DFT results

Experimentally, Si3N4 (c (cubic), Fd-3m) has a band gap of 4.8 eV. PBE+D3(BJ) predicts that beta-Si3N4 (P63/m) (started as P63/m) has a computed min. direct gap of 4.413 eV.
As measured, unstrained Y2O3 (cubic, Ia-3) has a band gap of 5.6 eV. r2SCAN gives cubic Y2O3 (Ia-3, #206) (+2.4% (001) biaxial strain, out-of-plane dimension fixed) a computed min. direct gap of 4.449 eV.
When Sn3N4 (Fd-3m) is measured, the band gap is 1.6 eV (powder, soft X-ray absorption and emission spectroscopy). RPBE gives trigonal Sn3N4 (tin nitride) (P31c, #159) a computed min. direct gap of 0.519 eV.
TASK predicts that BeZnSe2 (P3m1) (+4.5% shear strain between [1-100] and [0001]) has a computed min. direct gap of 3.876 eV.
HSE06 predicts that tetragonal ordered Cs0.5Rb0.5Cl (P4/mmm, #123) has a computed min. direct gap of 6.158 eV.
HSE06@PBE predicts that tetragonal ZnBa3P2Se (P4/mmm, #123) has a computed min. direct gap of 1.478 eV.
revTPSS predicts that tetragonal ordered Sn0.5Ge0.5O2 (I41/a, #88) has a computed min. direct gap of 1.209 eV.
LDA gives tetragonal LiOH (P4/nmm, #129) a computed min. direct gap of 4.232 eV.
In experiments on Al1.5Ga0.5O3 (alloy, R-3c), the band gap is 7.88 eV (film, XPS energy-loss onset). HSE06@PBE predicts that rhombohedral ordered Al1.5Ga0.5O3 (R3, #146) ((0001) in-plane biaxial strain of -1%) has a computed min. direct gap of 6.893 eV.
revPBE gives monoclinic Na2CO3 ((010) in-plane biaxial strain of +1%) a computed min. direct gap of 4.500 eV.
HSEsol gives trigonal Ga2In2SSe3 (P3m1, #156) a computed min. direct gap of 1.289 eV.
HSE06@PBE predicts that tetragonal RhNbO4 (rhodium niobium oxide) (I41md, #109) has a computed min. direct gap of 2.570 eV.
HSEsol gives Ru4GeSi3 (R3) (remark: doubtful: the step to a band edge, which was taken from another method's bands, may not hold here) a computed min. direct gap of 0.649 eV.
r2SCAN gives Ba3ZrTi2O9 (Pmm2) a computed min. direct gap of 2.984 eV.
GW (G₀W₀@LDA) gives cubic CsLi2Sb (cesium lithium antimonide) (Fm-3m, #225) a computed min. direct gap of 1.750 eV.
Experiment gives unstrained SnO2 (P42/mnm) a band gap of 3.5 eV (approximate). HSE06 predicts that rutile SnO2 (P42/mnm) (-0.75% biaxial strain in the (110) plane) has a computed min. direct gap of 2.591 eV.
HSE06 predicts that monoclinic ordered Sn0.5Ge0.5Te (Cm, #8) (shear strain of +3.6% between the [001] and [010] directions) has a computed min. direct gap of 0.518 eV.
HSE06 predicts that a freestanding sheet of PbSe (lead selenide) (ε_biax = -2% in plane) has a computed min. direct gap of 1.540 eV.
HSE06@PBE gives cubic Na2WS4 (sodium tungsten sulfide) (Fd-3m, #227) a computed min. direct gap of 2.771 eV.
GW (G₀W₀@PBEsol) predicts that tetragonal AlBN2 (P-4m2, #115) (-3.6% (001) biaxial strain, out-of-plane dimension fixed) has a computed min. direct gap of 4.946 eV.
GW (G₀W₀@PBE) gives trigonal TiSiO4 (P-3m1, #164) a computed min. direct gap of 5.803 eV.
PBEsol gives In2GaN3 (Imm2) (remark: doubtful: the gap is so narrow that the bands may be crossed or inverted) a computed min. direct gap of 0.017 eV.
WC predicts that tetragonal TiPbO3 (P4mm, #99) (under 16 GPa pressure) has a computed min. direct gap of 1.595 eV.
Experiment gives LaLuO3 (Pnma) an optical gap of 5.6 eV (at an unstated temperature, on a single crystal). PBEsol predicts that LaLuO3 (P3m1) has a computed min. direct gap of 4.259 eV.
PBE gives orthorhombic VCuO4 (vanadium copper oxide) (Imma, #74) (+3% uniaxial deformation along [001], cell otherwise fixed) a computed min. direct gap of 0.646 eV.
HSE06@PBE predicts that a freestanding sheet of ordered WS0.5Se1.5 has a computed min. direct gap of 2.186 eV.
r2SCAN predicts that monoclinic ordered Sc0.5Al0.5N (Pm, #6) has a computed min. direct gap of 1.159 eV.
PBE predicts that PbSb2O6-type SrSb2O6 has a computed min. direct gap of 3.354 eV.
PBEsol0 gives hexagonal CdCaAsBr (P-6m2, #187) (fixed CaCdAsCl cell) a computed min. direct gap of 1.389 eV.
PBE predicts that monoclinic ordered W0.5Mo0.5O3 (Pc, #7) (shear strain of +2.4% between the [001] and [010] directions) has a computed min. direct gap of 1.364 eV.
HSE06@PBE gives tetragonal LaLuAl2O6 (lanthanum lutetium aluminum oxide) (I-42m, #121) (+2.4% uniaxial deformation along [001]) a computed min. direct gap of 5.401 eV.
When unstrained SiO2 (P42/mnm) is measured, the optical gap is 8.75 eV (single crystal, 290 K, optical absorption threshold). HSE06@PBE predicts that monoclinic SiO2 (C2, #5) (+1.5% (001) biaxial strain, out-of-plane dimension fixed) has a computed min. direct gap of 7.332 eV.